We ran DFT (r2SCAN) on Cu3Au-type TiIr$_3$ and found that its cell volume per atom is 14 Å³ per atom. In the lab, TiIr3 (Pm-3m) shows a volume of 14.21 Å³/atom (diffraction). We ran optB88-vdW on Cs$_2$LiInF$_6$ [#164] and found that its lowest optical-branch frequency at the BZ center (negative for an imaginary mode) is 50.67 cm-1. When PdGeS$_4$ [#2] is calculated with DFT (PBEsol), the computed bandgap energy is 0.4 eV. When MgPt$_2$In [#139] (-3% (001) biaxial strain) is calculated with r2SCAN-L, the electronic DOS in a window of about ±0.2 eV centered on the Fermi energy is 0.217 states/eV per atom, the mean magnitude of the group velocity on the Fermi surface is 11.37 10⁵ m/s, the strain energy is 20.86 meV atom⁻¹ and the avg. in-plane stress (+ = tension) is -7.054 GPa. We ran DFT (PBEsol) on GeSi7 [P-4m2] (-3% uniaxial strain along [001]) and found that its strain energy is 6.563 meV atom⁻¹ and its longitudinal stress in uniaxial tension (+) or compression (−) is -3.272 GPa. We ran DFT (r2SCAN) on La$_2$Ni$_2$GeAs [#187] and found that its phonon-limited basal-plane resistivity at 300 K is 32.53 micro-ohm cm, its phonon-limited resistivity along the c axis at 300 K is 625.2 micro-ohm cm, its electron-phonon coupling parameter is 0.340 and its electronic MFP λ$_e$ (T = 300 K) is 5.510 nm. We ran hybrid DFT (HSE06) on ScRbO2 [R-3m] and found that its density is 4.580 g cm⁻³, its mean nearest-neighbour (NN) spacing is 2.334 Å and its mean nearest-neighbour (NN) distance of rubidium for a coordination number of 2 is 2.843 Å. We ran DFT (r2SCAN) on Ta$_2$HfAl$_9$ [#69] and found that its electronic DOS in a window of about ±0.4 eV centered on the Fermi energy is 0.224 states/eV per atom. We ran DFT (PBEsol) on TaPt [#51] and found that its computed bandgap energy is 0.0 eV. When TaPt (phase not stated) is measured, the band gap is 0 eV (a metal, no gap). We ran DFT (LDA) on ZnHg$_3$S$_3$Se [#160] and found that its cell volume per atom is 24 Å³ per atom. We ran DFT (r2SCAN) on NbNi$_2$ [#71] (+2.4% (001) biaxial strain) and found that its cell volume per atom is 13 Å³ per atom. When Mg$_2$ZnN$_2$ [#139] (-3.6% (100) biaxial strain, out-of-plane dimension fixed) is calculated with DFT (r2SCAN), the strain energy is 39.26 meV atom⁻¹ and the avg. in-plane stress (+ = tension) is -15.73 GPa.